We ran HSE06 hybrid DFT on BaPb2Nb2O8 [R3m] and found that its calculated band gap is 4.93 eV.

We ran DFT (PBEsol) on the (001) surface of TaIr [I41/amd] (slab thickness = 10.4 Å) and found that its calculated band gap is 0.00 eV.

We ran HSEsol on a slab model of the (100) surface of Nb2In5 (≈10 Å thick, In → Zn substitution at the outermost In sites) and found that its calculated band gap is 0.00 eV.

We ran HSE06 hybrid DFT on the (001) surface of ZrFe4Si2 [P42/mnm] (slab thickness = 9.2 Å) and found that its calculated band gap is 0.00 eV.

When the (100) surface of KAg2PSe4 [I-42m] (13.7 Å film) is calculated with HSE06 hybrid DFT, the calculated band gap is 1.81 eV.

When HgVO3 [P-1] is calculated with HSE06+D3(BJ), the calculated band gap is 2.91 eV.

When TiFe2Al5 [I4/mmm] is calculated with HSE12s, the calculated band gap is 0.00 eV.

When MgCu2Zn4 [R-3m] is calculated with WC, the calculated band gap is 0.00 eV.

When Ba2ZnBi2 [Ibam] is calculated with DFT (PBEsol) (remark: doubtful: the gap is so narrow that the bands may be crossed or inverted), the calculated band gap is 0.08 eV.

We ran HSE06 hybrid DFT on the (010) surface of CrMoAs2 [Pmc21] (slab thickness = 6.2 Å) and found that its calculated band gap is 0.00 eV.

When the (001) surface of SrGeSe3 [C2/m] (slab thickness = 14.1 Å) is calculated with MS-B86bl, the calculated band gap is 1.76 eV.

We ran HSE06 hybrid DFT on the (110) surface of AuO [P21/c] (slab thickness = 10.9 Å) and found that its calculated band gap is 0.52 eV.

As measured, bulk Li2IrO3 (C2/m) has a band gap of 0.34 eV (optical conductivity onset). When the (010) surface of alpha-Li2IrO3 [C2/m] (slab thickness = 4.2 Å) is calculated with r²SCAN+rVV10, the calculated band gap is 0.00 eV.

When Ti3ZnN [P63/mmc] is calculated with HSE06 hybrid DFT, the calculated band gap is 0.00 eV.

We ran DFT (PBEsol) on the (100) surface of Sc3InN4 [Pmmn] (8.0 Å film) and found that its calculated band gap is 0.00 eV.

We ran r²SCAN+D3(BJ) on NbSe2Cl2 [P-1] and found that its calculated band gap is 1.18 eV.

When the (11-20) surface of GaAl2N2P [P3m1] (slab thickness = 5.0 Å) is calculated with HISS, the calculated band gap is 2.15 eV.

When the (010) surface of TlMnCl3 [Pnma] (slab thickness = 7.5 Å) is calculated with optPBE-vdW, the calculated band gap is 2.01 eV.

When YPt3As [I4mm] is calculated with DFT (PBEsol), the calculated band gap is 0.00 eV.

We ran HSE06+D3(BJ) on a two-dimensional (2D) nanosheet of Hf2ZrNbS8 [Pm] (1 monolayer) and found that its calculated band gap is 0.00 eV.

We ran DFT (PBEsol) on the (100) surface of MgPtGa3 [I4mm] (slab thickness = 5.7 Å) and found that its calculated band gap is 0.00 eV.

When a two-dimensional (2D) nanosheet of As3Se4 [R-3m] (2-layer slab) is calculated with r²SCAN+rVV10, the calculated band gap is 0.00 eV.

When the (100) surface of NaO [Immm] (slab thickness = 12.5 Å) is calculated with HSE06 hybrid DFT, the calculated band gap is 2.99 eV.

When the (10-10) surface of Y3IrPd2Al3 [P-62m] (12.1 Å film) is calculated with DFT-LDA, the calculated band gap is 0.00 eV.

We ran HSE06 hybrid DFT on GeSnSSe3 [P1] and found that its calculated band gap is 0.86 eV.

We ran HSE06 hybrid DFT on the (110) surface of Pb2CdSnTe4 [P4mm] (6.3 Å film) and found that its calculated band gap is 0.68 eV.

When Fe2CoPd3 [P4/mmm] is calculated with HSE12s, the calculated band gap is 0.00 eV.

When Na2CuAs [Cmcm] is calculated with HSEsol, the calculated band gap is 1.24 eV.

In the lab, Ru (hexagonal, P63/mmc) shows a band gap of 0 eV (a metal, no gap). We ran HSE06 hybrid DFT on Ru [R-3m] and found that its calculated band gap is 0.00 eV.

We ran DFT-LDA on a two-dimensional (2D) nanosheet of ordered InSbSe1.5Te1.5 [P1] (1 monolayer) and found that its calculated band gap is 0.00 eV.

We ran r2SCAN meta-GGA on the (0001) surface of Au3ZnSn3 [R-3] (slab thickness = 11.5 Å) and found that its calculated band gap is 0.00 eV.

When the (0001) surface of Mg4Pt3 [R-3m] (slab thickness = 7.1 Å) is calculated with HSE06 hybrid DFT, the calculated band gap is 0.00 eV.